Calculated properties

Q: What does PET-MAD-S 1.6+D3(BJ) (machine-learned potential) give for Sb2Se2Te (space group R3m)?
A: The volume is 29 Å³ per atom.
When it is measured, the volume is 28.79 Å³/atom (diffraction).